Formula, Symmetry, System, Theory, Remark, Highest phonon wavenumber at q = 0 (without LO–TO splitting) [cm^-1], measured
ZrRuN₂, No. 166, [0001]–[1-100] shear strain: +1.2%, PET-OMat-S (machine-learned potential), without LO-TO splitting, 597, -
rhombohedral germanium monotelluride, -, -, PW91, without LO-TO splitting, 135, "highest zone-centre phonon = 127 cm⁻¹ (rhombohedral ferroelectric, Raman scattering)"
Li₂Ag₂SeTe, No. 99, -, PBE+D3, without LO-TO splitting, 310, -
LaCuOSe, P4/nmm, -2.4% biaxial strain in the (001) plane, PBEsol, without LO-TO splitting, 466, -
α′-Ag₃In, -, -, LAK, without LO-TO splitting, 136, -
3R-MoS2, R3m, at 0.5 GPa, PBE+D3(BJ), without LO-TO splitting, 464, "MoS2 (P63/mmc) at ambient pressure: highest zone-centre phonon = 470 cm⁻¹ (300 K, infrared reflectivity)"
LiNbO3-type magnesium metasilicate, -, -1.6% axial strain in the [1-100] direction, rigid-ion Morse (force field), without LO-TO splitting, 954, "unstrained MgSiO3 (R-3): highest zone-centre phonon = 802 cm⁻¹ (powder, 293 K, Raman spectroscopy)"
Th₃Al₂, No. 127, "+3% biaxial strain in (001), no Poisson relaxation", PBEsol, without LO-TO splitting, 285, -
TiW, Cmmm, -, r²SCAN, without LO-TO splitting, 240, -
NiAs-type manganese(II) selenide, -, -, r²SCAN, doubtful: the differences between the cells may be largely numerical noise or rounding; without LO-TO splitting, 228, -
zinc(II) oxide, No. 216, -, rigid-ion Morse (force field), without LO-TO splitting, 472, "ZnO (P63mc): highest zone-centre phonon = 552 cm⁻¹ (the silent B1 mode, at 10 K, by inelastic neutron scattering, on a single crystal)"
SnPb₆SeTe₆, No. 160, -, PET-OMAD-S (machine-learned potential), without LO-TO splitting, 133, -